With r2SCAN+rVV10, we obtain for TlInBiH (P3m1) an E_form of 0.07 eV atom⁻¹.
Calculations on C2H8Cl2N4O2Zn (P-1, triclinic) with r2SCAN+D3(BJ) yield an E_form of -0.73 eV atom⁻¹.
Calculations on V5Al2C3 (R-3m, rhombohedral) with PBEsol yield an E_form of -0.59 eV atom⁻¹.
With LDA, we obtain for Hf4Cr3C2N5 (R3m) (remark: doubtful: it includes the strain energy of another functional's geometry) an E_form of -1.35 eV atom⁻¹.
Calculations on Mn6BGe2 (P-62m, hexagonal) with SevenNet-l3i5 (machine-learned potential) (remark: doubtful: it relaxed to a cell whose proportions differ from the given one's by over 8%) yield an E_form of -0.17 eV atom⁻¹.
With r²SCAN, we obtain for ZnCu3O4 (Pm-3n, cubic) an E_form of -0.83 eV atom⁻¹.
With SevenNet-0 (machine-learned potential), we obtain for Rh5Pt (P4/mmm, tetragonal) an E_form of -0.01 eV atom⁻¹.
Calculations on TiPt2Al5 (P2/m, monoclinic) with MACE-MPA-0 (machine-learned potential) yield an E_form of -0.56 eV atom⁻¹.
With WC, we obtain for InYSe2 (C2/c, monoclinic) (remark: doubtful: it includes the strain energy of another functional's geometry) an E_form of -1.17 eV atom⁻¹.
With RPA@r2SCAN, we obtain for ordered Cd0.25Zn0.75O (P-4m2, tetragonal) (remark: doubtful: it includes the strain energy of another functional's geometry) an E_form of -1.57 eV atom⁻¹.
Calculations on Ru2RhNiAl4 (P4mm, tetragonal) with PBEsol yield an E_form of -0.77 eV atom⁻¹.
Calculations on Nb2Co2Al (Immm, orthorhombic) with HSE06 (remark: doubtful: the reference from which the result counts may be unsound) yield an E_form of -0.02 eV atom⁻¹.
With WC, we obtain for NiAuPd3In (P-6m2, hexagonal) (remark: doubtful: it includes the strain energy of another functional's geometry) an E_form of -0.13 eV atom⁻¹.
With rVV10, we obtain for C10H12N2O8Se2 (P-1) an E_form of -0.28 eV atom⁻¹.
With r²SCAN, we obtain for Ca2Ni4AgBi3 (P-4m2) an E_form of -0.22 eV atom⁻¹.
Calculations on HfRh (Pmma, orthorhombic) with AM05 (remark: doubtful: it includes the strain energy of another functional's geometry) yield an E_form of -0.82 eV atom⁻¹. When HfRh (Pm-3m) is measured, the formation enthalpy is -191.6 kJ/mol (experimental value quoted from Topor and Kleppa).
Calculations on Ti2ZrRuN4 (P-6m2, hexagonal) with PBEsol yield an E_form of -0.99 eV atom⁻¹.
Calculations on TiWPtSi3 (Amm2, orthorhombic) with PET-OMat-S (machine-learned potential) yield an E_form of -0.33 eV atom⁻¹.
Calculations on LiAg2BiSe4 (I-4) with PET-MAD-S 1.6 (machine-learned potential) yield an E_form of -0.33 eV atom⁻¹.
Calculations on Cd4Sn3S7 (Imm2, orthorhombic) with rev-vdW-DF2 (remark: doubtful: it includes the strain energy of another functional's geometry) yield an E_form of -0.59 eV atom⁻¹.
With PBEsol, we obtain for Ti4Mn3Fe (I4/mmm) (I4/mmm order with 42% unlike pairs) an E_form of -0.34 eV atom⁻¹.
With SCAN+rVV10, we obtain for Al2B3As3Sb2 (Imm2, orthorhombic) (remark: doubtful: it includes the strain energy of another functional's geometry) an E_form of 0.14 eV atom⁻¹.
Calculations on AuZn5 (Cmmm, orthorhombic) with RPA@r2SCAN yield an E_form of -0.09 eV atom⁻¹.
Calculations on ScZn5 (P6/mmm) with vdW-DF-C09 (remark: doubtful: it includes the strain energy of another functional's geometry) yield an E_form of -0.28 eV atom⁻¹.
With rSCAN, we obtain for Rb2SnSb2 (Ibam) (remark: doubtful: it includes the strain energy of another functional's geometry) an E_form of -0.45 eV atom⁻¹.
Calculations on SrCdSSe (R3m, rhombohedral) with RPA@r2SCAN (remark: doubtful: it includes the strain energy of another functional's geometry) yield an E_form of -1.54 eV atom⁻¹.
With r2SCAN-L, we obtain for Ag4Pt4Bi (I4/mmm, tetragonal) (remark: doubtful: it includes the strain energy of another functional's geometry) an E_form of 0.02 eV atom⁻¹.
With LDA, we obtain for CoPdAs (P4/nmm) (remark: doubtful: it includes the strain energy of another functional's geometry) an E_form of -0.37 eV atom⁻¹.
With PET-OMAD-S (machine-learned potential), we obtain for Na2Cd2AsP (P-4m2, tetragonal) an E_form of -0.30 eV atom⁻¹.
Calculations on Ti2Cu4Ni2B (I4/mmm, tetragonal) with MACE-MPA-0 (machine-learned potential) yield an E_form of -0.03 eV atom⁻¹.
With GAM, we obtain for BaLaNiSbO6 (Cm) (remark: doubtful: it includes the strain energy of another functional's geometry) an E_form of -1.82 eV atom⁻¹.
With r²SCAN, we obtain for Nb2V3N5 (P-6m2, hexagonal) an E_form of -1.31 eV atom⁻¹.